Calculated properties

With r2SCAN, we obtain for Sc₂O₃ (scandium oxide) (R3̄c) a density of 3.92 g/cm3 and an atomisation energy per atom of 7.14 eV per atom. Experimentally, Sc2O3 (Ia-3) has a density of 3.9 g/cm³ and a cohesive energy of 7.03 eV per atom (with the zero-point motion left in, extrapolated to 0 K, from enthalpies of formation and atomisation).
With r2SCAN, we obtain for the Ba-Sr-Bi compound BaSrBi (I4/mmm) (element: F) a theoretical E_g (F-filled) of 0.89 eV.
With r2SCAN, we obtain for ScAuSb (scandium gold antimonide) (F4̄3m) a theoretical energy gap of 0.0 eV.
Calculations on Cs₂MnTiBr₆ (cesium manganese titanium bromide) (P4/mmm) with r²SCAN+U+rVV10 yield a density of 4.50 g/cm3 and a formation energy with respect to competing phases of 30 meV per atom.